[DFT (LDA)] Ag2KSbSe4 [I-42m, #121], ε_biax = +0.5% in the (100) plane: mean density of states in a window of roughly ±0.2 eV centred on EF = 0.034 states/eV per atom
[TM] Au2Ge2BiSb [Pm, #6], -1% [001] uniaxial strain: mean density of states in a window of roughly ±0.2 eV centred on EF = 0.447 states/eV per atom
[rev-vdW-DF2] NbTiSi2As2 [P4mm, #99]: mean density of states in a window of roughly ±0.2 eV centred on EF = 0.316 states/eV per atom
[DFT-HSE06] In2GeBi2 [C2/m, #12] (remark: doubtful): mean density of states in a window of roughly ±0.2 eV centred on EF = 0.329 states/eV per atom
[OFR2] Mo2NbC2 [R-3m, #166]: mean density of states in a window of roughly ±0.2 eV centred on EF = 0.518 states/eV per atom
[DFT-PBEsol] AlLu3C [Pm-3m, #221], at the lattice parameters of Sc3AlC: mean density of states in a window of roughly ±0.2 eV centred on EF = 0.251 states/eV per atom
[DFT-r2SCAN] CuRuSrSi2 [I-4m2, #119]: mean density of states in a window of roughly ±0.2 eV centred on EF = 0.564 states/eV per atom, direction-averaged ωp = 4.353 eV, in-plane Drude plasma frequency = 4.724 eV, bare c-axis plasma frequency ωp,c = 3.495 eV, orientation-averaged ρλ product = 13.01 10⁻¹⁶ Ω m², ρ0λ within the basal plane = 10.77 10⁻¹⁶ Ω m²
[DFT-r2SCAN] Mo2Ru3Ni [P-6m2], +6.75% shear strain between [11-20] and [1-100]: mean density of states in a window of roughly ±0.2 eV centred on EF = 1.008 states/eV per atom, spin polarization P close to the Fermi level = -14.38 %, maximum site-projected spin moment = 0.635 μ_B
[DFT-PBEsol] WVN [Imma, #74]: mean density of states in a window of roughly ±0.2 eV centred on EF = 0.468 states/eV per atom, G_VRH = 155.2 GPa, Hill-averaged Young's modulus = 395.2 GPa, direction-averaged ωp = 3.733 eV, orientation-averaged ρλ product = 13.88 10⁻¹⁶ Ω m², VRH Poisson's ratio = 0.273
[vdW-DF-C09] Re3SnGe2 [P6/mmm] (remark: doubtful): mean density of states in a window of roughly ±0.2 eV centred on EF = 0.861 states/eV per atom
[vdW-DF2] Hf3SSe4Te [P3m1, #156], uniaxial [11-20] strain of +1%, laterally clamped: mean density of states in a window of roughly ±0.2 eV centred on EF = 0.179 states/eV per atom
[DFT-HSE06] RuMoW2 [Fm-3m, #225], at the lattice parameters of Nb2MoRu: mean density of states in a window of roughly ±0.2 eV centred on EF = 0.851 states/eV per atom, mean Fermi speed = 4.594 10⁵ m/s
[r2SCAN+rVV10] Mo4WRu3 [P4/mmm], on the lattice of Ti4WRu3: mean density of states in a window of roughly ±0.2 eV centred on EF = 1.573 states/eV per atom
[DFT-r2SCAN] Y2CoPtC [P4/mmm]: mean density of states in a window of roughly ±0.2 eV centred on EF = 0.430 states/eV per atom, direction-averaged ωp = 5.055 eV, in-plane Drude plasma frequency = 3.968 eV, bare c-axis plasma frequency ωp,c = 6.720 eV, orientation-averaged ρλ product = 12.27 10⁻¹⁶ Ω m², ρ0λ within the basal plane = 18.77 10⁻¹⁶ Ω m²
[DFT-HSE06] BiSr2Sb2 [Immm, #71]: mean density of states in a window of roughly ±0.2 eV centred on EF = 0.341 states/eV per atom
[DFT-HSE06] GaPt2Mg [I4/mmm, #139]: mean density of states in a window of roughly ±0.2 eV centred on EF = 0.169 states/eV per atom, mean Fermi speed = 13.26 10⁵ m/s
[DFT-PBEsol] Pt2PdBaO6 [Cmmm, #65], at the lattice parameters of SrPdPt2O6: mean density of states in a window of roughly ±0.2 eV centred on EF = 0.231 states/eV per atom
[DFT (LDA)] Rh2Ti [P63/mmc, #194]: mean density of states in a window of roughly ±0.2 eV centred on EF = 0.569 states/eV per atom
[r2SCAN+SOC] Mn2YbSb2 [P-3m1, #164] (remark: 4f moments left out): mean density of states in a window of roughly ±0.2 eV centred on EF = 0.117 states/eV per atom, maximum site-projected spin moment = 4.050 μ_B, maximum magnitude of the site-projected orbital moment = 0.010 μ_B; vs experiment: ordered moment 3.6 μB (for Mn, give or take 0.1, by neutron diffraction)
[DFT-r2SCAN] NiAs-type ScTe [P63/mmc, #194]: mean density of states in a window of roughly ±0.2 eV centred on EF = 0.719 states/eV per atom, mean Fermi speed = 3.591 10⁵ m/s, G_VRH = 35.07 GPa, Hill-averaged Young's modulus = 89.37 GPa, C11 = 93.48 GPa, C12 = 34.26 GPa
[WC] Hf2AgCu [P4/mmm]: mean density of states in a window of roughly ±0.2 eV centred on EF = 1.044 states/eV per atom, mean Fermi speed = 4.168 10⁵ m/s
[mBEEF] Zn2Sb [P63/mmc, #194]: mean density of states in a window of roughly ±0.2 eV centred on EF = 0.327 states/eV per atom
[DFT-r2SCAN] Pb2GeSn [Pmm2, #25], under 4.5 GPa: mean density of states in a window of roughly ±0.2 eV centred on EF = 0.178 states/eV per atom
[SCAN] Ni2HfSi2 [I4/mmm, #139]: mean density of states in a window of roughly ±0.2 eV centred on EF = 0.496 states/eV per atom
[LDA (VWN)] LaCd2Ca [Fm-3m, #225]: mean density of states in a window of roughly ±0.2 eV centred on EF = 0.729 states/eV per atom, mean Fermi speed = 4.477 10⁵ m/s
[DFT-r2SCAN] Ni2CoRu3 [Pmmm, #47]: mean density of states in a window of roughly ±0.2 eV centred on EF = 1.077 states/eV per atom, spin polarization P close to the Fermi level = -3.87 %, maximum site-projected spin moment = 1.753 μ_B
[AM05] ZnBa3O [Pm-3m, #221]: mean density of states in a window of roughly ±0.2 eV centred on EF = 1.018 states/eV per atom
[DFT-HSE06] breithauptite (NiSb) [P63/mmc]: mean density of states in a window of roughly ±0.2 eV centred on EF = 0.295 states/eV per atom, mean Fermi speed = 9.158 10⁵ m/s
[OFR2] SrAgIn [Imm2]: mean density of states in a window of roughly ±0.2 eV centred on EF = 0.550 states/eV per atom
[WC] RuPt2Li [P4/mmm]: mean density of states in a window of roughly ±0.2 eV centred on EF = 0.931 states/eV per atom, mean Fermi speed = 3.814 10⁵ m/s
[DFT-HSE06] La2Mg3Ca [P4/mmm, #123], at the lattice parameters of SrMg3La2: mean density of states in a window of roughly ±0.2 eV centred on EF = 0.693 states/eV per atom
[DFT-r2SCAN] NbMo4Si [Amm2], +1% uniaxial strain along [001]: mean density of states in a window of roughly ±0.2 eV centred on EF = 0.789 states/eV per atom, elastic strain energy = 1.076 meV per atom, uniaxial stress (+ tensile, − compressive) = 2.278 GPa